Q: What does HISS give for K₂CrH₅ in No. 123?
A: The maximum spin magnetic moment on a single atom is 2.435 Bohr magnetons.

Task: estimate the LDA result for MgCuF4 in P21/c (on the lattice of MgAgF4).
Answer: maximum spin magnetic moment on a single atom 0.706 Bohr magnetons

Q: What does AM05 give for nickelous oxide (NiO) in No. 63?
A: The maximum spin magnetic moment on a single atom is 1.126 Bohr magnetons.
As measured, NiO (Fm-3m) has an ordered moment of 1.77 μB (for Ni).

Task: estimate the HSE06 result for SrInFeF₆ in No. 156.
Answer: maximum spin magnetic moment on a single atom 4.241 Bohr magnetons

Q: What does r2SCAN give for Ca3Fe2O5 in Immm (remark: doubtful: two programs disagree under PBEsol)?
A: The maximum spin magnetic moment on a single atom is 3.192 Bohr magnetons.

Q: What does AM05 give for CoCr2SnO6 in R3?
A: The maximum spin magnetic moment on a single atom is 2.861 Bohr magnetons.

Q: What does HSE06 give for CuC₂N₂S₂ in No. 12?
A: The maximum spin magnetic moment on a single atom is 0.672 Bohr magnetons.
In experiments on CuC2N2S2 (triclinic chain structure, P-1), the ordered moment is 0.3 μB (for Cu, 1.4 K, powder neutron diffraction).

Task: estimate the r2SCAN result for ZnMnF₆ in No. 148.
Answer: maximum spin magnetic moment on a single atom 2.578 Bohr magnetons